Ge5C3 (space group P3m1), 4 GPa by DFT (LDA) → cell volume per atom 14 Å³ per atom
L12 PtFe3 by PET-OMat-S (machine-learned potential) → cell volume per atom 13 Å³ per atom; vs measured: volume = 12.97 Å³/atom (diffraction)
Au3CuSn4 (space group C2/m), -2% biaxial strain in the (001) plane by DFT-PBE → cell volume per atom 22 Å³ per atom
Ge2SiN4 (space group R3m) by DFT-PBEsol → cell volume per atom 9 Å³ per atom
Ga2PN (space group P-4m2), at 4 GPa by PBE+D4 → cell volume per atom 15 Å³ per atom
simple cubic Sn by DFT-PBEsol → cell volume per atom 28 Å³ per atom; vs measured: Sn (I41/amd): volume = 27.05 Å³/atom (diffraction)
InCo4Fe2Ge (space group R-3m) by SevenNet-0 (machine-learned potential) → cell volume per atom 12 Å³ per atom
InAu3 (space group Pmmn) by PET-MAD-S 1.6 (machine-learned potential) → cell volume per atom 19 Å³ per atom; vs measured: volume = 17.98 Å³/atom (diffraction)
W4Mo (space group R-3m), +1% biaxial strain in the (0001) plane by DFT-PBEsol → cell volume per atom 16 Å³ per atom
Mo2SiGe3 (space group Pm), 10 GPa by DFT-r2SCAN → cell volume per atom 15 Å³ per atom
VAlZn4O8 (space group P2/m), uniaxial strain ε = +1.6% along [001] by DFT-PBE → cell volume per atom 11 Å³ per atom
InBPSb (space group Pmm2) by DFT-r2SCAN → cell volume per atom 21 Å³ per atom